We ran vdW-DF3-opt2 on Hf₄CN₃ (Cmmm) and found that its volume per atom is 11.7 Å³/atom.
We ran HSE06 hybrid DFT on C49 ZrSi₂ and found that its volume per atom is 16.5 Å³/atom. Measurements on it find a volume of 16.79 Å³/atom (diffraction).
When Ti₃Zn₂Cd (Cmmm) is calculated with r2SCAN meta-GGA, the N(E) within ~0.2 eV of E_F is 0.525 states/eV per atom, the spin polarization near E_F is 15.88 % and the largest on-site spin moment is 0.885 μ_B.
We ran HSE06 hybrid DFT on BeHg₂Cd₂S₅ (Imm2) and found that its volume per atom is 23.1 Å³/atom.
We ran r2SCAN meta-GGA on ordered Ba₀.₅Sr₀.₅Si₂ (F4̄3m) and found that its calculated bandgap energy is 0.46 eV.
When YZrBi (P4/nmm) is calculated with HSE06 hybrid DFT, the enthalpy of formation is -0.73 eV per atom.
When KAg₂PSe₄ (I4̄2m) is calculated with mBJ, the calculated E_g (direct) is 1.470 eV.
When Rh₃AsP (I2₁2₁2₁) (+0.8% biaxial strain in the (100) plane) is calculated with r2SCAN meta-GGA, the softest optical mode frequency at q = 0 (negative if unstable) is -49.33 cm⁻¹.
We ran r2SCAN meta-GGA on GaBAl4N6 (Cm) and found that its average distance d_avg from Ga to the 4 nearest atoms is 1.932 Å and its average distance d_avg from B to the 4 nearest atoms is 1.651 Å.
We ran DFT (PBEsol) on CdV₄GaC₂ (P6̄m2) and found that its N(E) within ~0.2 eV of E_F is 0.479 states/eV per atom, its G_Hill is 115.7 GPa, its modulus of elasticity (Hill average) is 284.2 GPa, its elastic tensor component C11 is 348.7 GPa, its elastic tensor component C12 is 83.90 GPa and its elastic tensor component C13 is 103.3 GPa.
When Sn₃Sb₂ (P3̄m1) is calculated with r2SCAN meta-GGA, the calculated bandgap energy is 0.00 eV. As measured, Sn3Sb2 (phase not stated) has a band gap of 0 eV (a metal, no gap).
When Nb3CoAl3Ga2 (P-62m) is calculated with PBEsol+SOC, the magnetic moment per atom is 0.10 μ_B/atom.
When HfSn3O8 (P-4m2) is calculated with DD-r2SCANH, the calculated bandgap energy is 5.25 eV.
We ran HSE06 hybrid DFT on CdSnS₂ (P4/mmm) and found that its enthalpy of formation is -0.47 eV per atom.
We ran r2SCAN meta-GGA on Mg₃HgZn₄Te₈ (P3m1) and found that its electron effective mass m* is 0.12 m_0.
When Bi2O2S (Pnnm) (at 12 GPa) is calculated with mBEEF, the volume per atom is 15.9 Å³/atom.